First-principles data

- BiMg2FeO6 [R3, No. 146]: r2SCAN+U shifted to the HSE06 gap calculated onset–gap separation (E_onset − E_gap) 0.46 eV, energy at which direct absorption first reaches 10 per micrometre 3.25 eV, direct optical absorption coefficient α at λ = 589 nm 0.00 per μm, ideal solar conversion efficiency of a 0.5 micron thick PV cell without phonon-assisted absorption 4.4 %
- RbGeSbTe3 [P21/m, No. 11]: r2SCAN+rVV10 shifted to the HSE06 gap refractive index n (λ → ∞) 3.64, high-frequency dielectric constant ε_∞ 13.3, refractive index at a wavelength of 589 nm 3.79, birefringence in the long-wavelength limit 0.970, optical anisotropy Δn (589 nm) 0.522, energy at which direct absorption first reaches 1 per micrometre 1.32 eV
- Cs2LiVCl6 [P-3m1, No. 164]: r2SCAN+U+rVV10 magnitude of C_Q(Li) 0.038 MHz, highest ν_NQR(Li) 0.019 MHz, principal EFG component V_zz at the V site 7.33 ×10²¹ V/m², EFG asymmetry parameter η at the V site 0.53, magnitude of C_Q(V) 9.22 MHz, highest ν_NQR(V) 1.92 MHz
- Sr12Ag5In [Immm, No. 71]: r2SCAN strontium 4d density of states at the Fermi energy per eV per strontium atom 0.64, silver 4d density of states at the Fermi energy per eV per silver atom 0.018, indium 5s density of states at the Fermi energy per eV per indium atom 0.004, indium 5p density of states at the Fermi energy per eV per indium atom 0.92
- La3Rh2Cu2Si4 [Immm, No. 71]: r2SCAN (remark: metallic, and in good metals electrons carry most of the heat) Pugh ratio (K/G) 1.72, longitudinal speed of sound 5.46 km/s, transverse wave speed c_T 3.12 km/s, v_m 3.47 km/s, Debye temperature T_D 384 K, minimum lattice contribution to the thermal conductivity 0.90 W m⁻¹ K⁻¹
- V2Co2GaSb [I-42d, No. 122]: r2SCAN pressure coefficient of the band gap dE_g/dP 1.9 meV/GPa, calculated dE_g/d ln V -0.33 eV, calculated dE_g^dir/d ln V -0.33 eV, bulk modulus B 172 GPa
- Mg4RhGa [C2/c, No. 15]: r2SCAN principal EFG component V_zz at the Rh site -13.6 ×10²¹ V/m², EFG asymmetry parameter η at the Rh site 0.02, principal EFG component V_zz at the Ga site 5.59 ×10²¹ V/m², EFG asymmetry parameter η at the Ga site 0.02, magnitude of C_Q(Ga) 23.1 MHz, highest ν_NQR(Ga) 11.6 MHz
- C28H32Br2CuN8O2 [P-1]: r2SCAN+rVV10 principal EFG component V_zz at the Cu site -12.3 ×10²¹ V/m², EFG asymmetry parameter η at the Cu site 0.04, magnitude of C_Q(Cu) 65.2 MHz, highest ν_NQR(Cu) 32.6 MHz, principal EFG component V_zz at the O site -13.7 ×10²¹ V/m², EFG asymmetry parameter η at the O site 0.83
- C5H5CdCl3N4 [P21/c, No. 14]: r2SCAN+rVV10 electron effective mass m_e* at 5° from the (001) normal 3.7 m0, electron effective mass along b 4.9 m0, electron m* at 5° relative to the a axis 11 m0
- Sr2SnSe3 [C2/c]: r2SCAN+rVV10 energy above the ground-state hull 34 meV per atom, cohesive energy 4.29 eV/atom, volumetric mass density 4.96 g/cm³, heat of formation with spin-orbit effects included -1.712 eV/atom
- KNaHgTe2 [I-4m2]: r2SCAN+rVV10 shifted to the HSE06 gap refractive index n (λ → ∞) 2.83, high-frequency dielectric constant ε_∞ 7.99, refractive index at a wavelength of 589 nm 3.44, birefringence in the long-wavelength limit 0.413, optical anisotropy Δn (589 nm) 0.290, energy at which direct absorption first reaches 1 per micrometre 0.93 eV
- Ra6TeS5 [C2/m, No. 12]: r2SCAN+rVV10 formation energy per atom -2.2 eV/atom
- Ra2ReF8 [C2/m]: r2SCAN saturation magnetic polarisation J_s 0.16 T
- BaAgInP2 [C2/m, No. 12]: r2SCAN+rVV10 shifted to the HSE06 gap calculated onset–gap separation (E_onset − E_gap) 0.28 eV, energy at which direct absorption first reaches 10 per micrometre 2.11 eV, direct optical absorption coefficient α at λ = 589 nm 9.9 per μm, ideal solar conversion efficiency of a 0.5 micron thick PV cell without phonon-assisted absorption 17.0 %
- YBi2SbO8 [Cmmm]: r2SCAN stiffness coefficient c11 311 GPa, stiffness coefficient c12 7.3 GPa, stiffness coefficient c13 101 GPa, stiffness coefficient c22 303 GPa, stiffness coefficient c23 132 GPa, stiffness coefficient c33 319 GPa
- SrPt2O4 [P-1, No. 2]: r2SCAN stiffness coefficient c11 152 GPa, stiffness coefficient c12 95.6 GPa, stiffness coefficient c13 79.9 GPa, stiffness coefficient c22 259 GPa, stiffness coefficient c23 113 GPa, stiffness coefficient c33 265 GPa
- Rb2ZnPu3O12 [R-3m, No. 166]: HSE06 calculated band-gap energy 2.6 eV
- Mo2Ni3Si Laves phase: r2SCAN ρλ along the worst axis 22.3 ×10⁻¹⁶ Ω m²
- Rh3Sb2Te2 [P21/c]: r2SCAN DOS at E_F with SOC 0.40 per eV per atom
- Cu2CoBr4 [I-42m, No. 121]: r2SCAN+U+rVV10 shifted to the HSE06 gap refractive index n (λ → ∞) 2.06, high-frequency dielectric constant ε_∞ 4.25, refractive index at a wavelength of 589 nm 2.18, birefringence in the long-wavelength limit 0.038, optical anisotropy Δn (589 nm) 0.077, Abbe number 7.8
- Li2ZnI3Br [Pmn21, No. 31]: r2SCAN+rVV10 magnitude of C_Q(Zn) 1.11 MHz, highest ν_NQR(Zn) 0.299 MHz, principal EFG component V_zz at the Br site 20.2 ×10²¹ V/m², EFG asymmetry parameter η at the Br site 0.48, magnitude of C_Q(Br) 150 MHz, highest ν_NQR(Br) 78.1 MHz
- Cu3Au-type HfRh3: r2SCAN average volume per atom 15 Å³/atom; vs experiment: volume = 14.96 Å³/atom (diffraction)
- α-Ti2Se: r2SCAN bulk modulus B 132 GPa
- AgAlSiO4 [I-4, No. 82]: r2SCAN energy spacing of the two uppermost valence bands 0.47 eV